Computed values

r²SCAN predicts that orthorhombic ordered Hf0.25Ti0.75O2 (Cmmm, no. 65) (remark: doubtful) has a conduction-band effective mass of 0.94 m_0. revPBE predicts that GaInBN3 (P3m1) (remark: doubtful: it includes the strain energy of another functional's geometry) has a ΔEf of 0.16 eV/atom. LDA gives monoclinic SnPSe3 (P21/c, no. 14) (ε_[100] = -1%, uniaxial) an atomic volume of 23.9 Å³ per atom. Measurements on unstrained SnPSe3 (P21/c) find a volume of 25.25 Å³/atom (diffraction). GGA-PBE gives GaB3N2Sb2 (P3m1) (remark: doubtful: it includes the strain energy of another functional's geometry) a ΔEf of 0.52 eV/atom. r²SCAN predicts that hexagonal Si3As3N (P63/m, no. 176) (biaxially strained by -1.5% in the (0001) plane) has a lattice strain Δd/d0 of the (0001) planes of 1.412 %. LAK gives orthorhombic Fe2CoPt3Ni2 intermetallic (Pmmm, no. 47) an average DOS within approximately ±0.2 eV of the Fermi level of 0.336 states/eV per atom, a spin polarisation near the Fermi level of -21.74 % and a max. atomic spin moment ms of 3.367 Bohr magnetons. PET-MAD-S 1.6 (machine-learned potential) predicts that rhombohedral ordered Zr0.5Ti0.5N (R-3m, no. 166) (biaxially strained by +0.8% in the (0001) plane) has an atomic volume of 10.9 Å³ per atom. PBE0 predicts that orthorhombic In3P2As (Pmm2, no. 25) has a calculated band gap of 1.65 eV.